Calculated properties

Q: What does HSE06@PBE give for the (010) surface of GaAlS3 (Cc) (6.4 Å film)?
A: The ionization potential is 6.69 eV.

Q: What does GGA-PBE give for rock-salt LiF(110) surface (12.9-Å-thick slab)?
A: The ionization potential is 7.20 eV.
In experiments on LiF (Fm-3m), the ionisation energy is 12.3 eV (approximate; called work function, vacuum level to valence band top).

Q: What does GGA-PBE give for α-cristobalite SiO2(100) surface (P4_32_12, no. 96) (10.1-Å-thick slab)?
A: The ionization potential is 6.86 eV.
In the lab, SiO2 (amorphous) shows an ionisation energy of 9.4 eV.

Q: What does GGA-PBEsol give for Pb6S5Se(10-10) surface (P-3m1, no. 164) (10.9-Å-thick slab)?
A: The ionization potential is 4.83 eV.

Q: What does GGA-PBEsol give for B2NP(11-20) surface (R3m, no. 160) (5.8-Å-thick slab)?
A: The ionization potential is 5.36 eV.

Q: What does HSEsol give for ordered Sn0.25Si0.75(11-20) surface (P3m1, no. 156) (10.0 Å film with H-terminated surfaces)?
A: The ionization potential is 4.89 eV.

Q: What does B3LYP give for wurtzite InN(11-20) surface (P6_3mc, no. 186) (5.4-Å-thick slab)?
A: The ionization potential is 5.98 eV.

Q: What does rSCAN give for a 2D sheet of InSe (R3m, no. 160) (3L)?
A: The ionization potential is 5.79 eV.

Task: estimate the RPBE result for ordered Sn0.5Si0.5O2(110) surface (C222_1, no. 20) (5.1-Å-thick slab).
Answer: ionization potential 8.09 eV

Q: What does GGA-PBEsol give for the (11-20) surface of Al2PSb (P3m1) (6.1 Å film)?
A: The ionization potential is 5.10 eV.

Task: estimate the HSE06@PBE result for a sheet of Bi2O2ClBr (P21/m) (2 layers).
Answer: ionization potential 7.93 eV

Task: estimate the SCAN result for the (11-20) surface of MgZnO2 (P3m1) (9.8 Å film).
Answer: ionization potential 5.91 eV

Task: estimate the r²SCAN+D3(BJ) result for a 2D sheet of HfSSe (C2/m, no. 12) (5L).
Answer: ionization potential 6.07 eV

Task: estimate the LDA result for HfGeO4(100) surface (Cmmm, no. 65) (9.7-Å-thick slab).
Answer: ionization potential 7.96 eV

Q: What does GGA-PBEsol give for the (001) surface of SnGeO4 (I41/a) (8.0 Å film)?
A: The ionization potential is 7.87 eV.

Q: What does PBE+D3 give for ordered LiGaSe1.5S0.5(010) surface (Cm, no. 8) (7.9-Å-thick slab)?
A: The ionization potential is 5.65 eV.

Q: What does GGA-PBEsol give for Ga3NPAs(010) surface (Cm, no. 8) (5.5-Å-thick slab)?
A: The ionization potential is 5.29 eV.

Q: What does HSE06@PBE give for ordered CdS0.5Se0.5(100) surface (Pmn2_1, no. 31) (8.3-Å-thick slab)?
A: The ionization potential is 6.52 eV.

Task: estimate the HSE06@PBE result for a (100) slab of TaPO5 (about 10 Å thick, orientation given in the ordered crystal's axes, with selenium in place of the outermost oxygen).
Answer: ionization potential 6.13 eV

Task: estimate the rVV10 result for a 2D sheet of Bi3SbTe6 (Cm, no. 8) (layer count 1).
Answer: ionization potential 5.46 eV

Q: What does GGA-PBEsol give for ordered Zr0.5Ti0.5S2(010) surface (P2_1/m, no. 11) (7.5-Å-thick slab)?
A: The ionization potential is 6.34 eV.

Task: estimate the r²SCAN result for HgAg2SiTe4(100) surface (I-42m, no. 121) (15.7-Å-thick slab).
Answer: ionization potential 5.60 eV

Task: estimate the HSE06@PBE result for the (001) surface of NaBiSe2 (Fd-3m) (12.1 Å film).
Answer: ionization potential 5.32 eV

Q: What does LDA give for SrH2(110) surface (Fm-3m, no. 225) (8.3-Å-thick slab)?
A: The ionization potential is 3.59 eV.

Task: estimate the HSE06@PBE result for zinc-blende InP(110) surface (16.6-Å-thick slab).
Answer: ionization potential 5.56 eV
Experiment gives it an ionisation energy of 5.69 eV ((110) face, photoelectric threshold).

Q: What does GGA-PBEsol give for HgKAs(11-20) surface (P6_3/mmc, no. 194) (4.5-Å-thick slab)?
A: The ionization potential is 2.78 eV.

Task: estimate the r²SCAN+D3(BJ) result for the (010) surface of TlGaAlP3 (Imm2) (6.0 Å film).
Answer: ionization potential 5.37 eV

Task: estimate the GGA-PBEsol result for ordered SrZr0.5Ti0.5O3(100) surface (I4/m, no. 87) (8.5-Å-thick slab).
Answer: ionization potential 5.71 eV

Q: What does GGA-PBE give for a 2D sheet of CdTeMoO6 (P-42_1m, no. 113) (2L)?
A: The ionization potential is 7.95 eV.

Task: estimate the HSE06@PBE result for vacancy-ordered double perovskite SnCs2Br6(111) surface (Fm-3m, no. 225) (12.5-Å-thick slab).
Answer: ionization potential 7.09 eV

Q: What does PBE+D4 give for a sheet of In6TeSe2S3 (Cm) (1 layer) (remark: doubtful)?
A: The ionization potential is 6.13 eV.

Q: What does GGA-PBEsol give for the (11-20) surface of RbGdS2 (R-3m) (4.1 Å film)?
A: The ionization potential is 4.97 eV.